Benchmark for Mo5As4 (I4/m)

### Lattice constant c
| source | value | notes |
|---|---|---|
| PBEsol | 3.246 Å | calculated |
| r2SCAN | 3.294 Å | calculated |
| PBE | 3.292 Å | calculated |
| lab | 3.284 Å | powder, X-ray diffraction |
| lab | 3.278 Å | Ti5Te4 type |

### Lattice constant a
| source | value | notes |
|---|---|---|
| PBE | 9.679 Å | calculated |
| PBEsol | 9.572 Å | calculated |
| r2SCAN | 9.628 Å | calculated |
| lab | 9.601 Å | Ti5Te4 type |
| lab | 9.595 Å | powder, X-ray diffraction |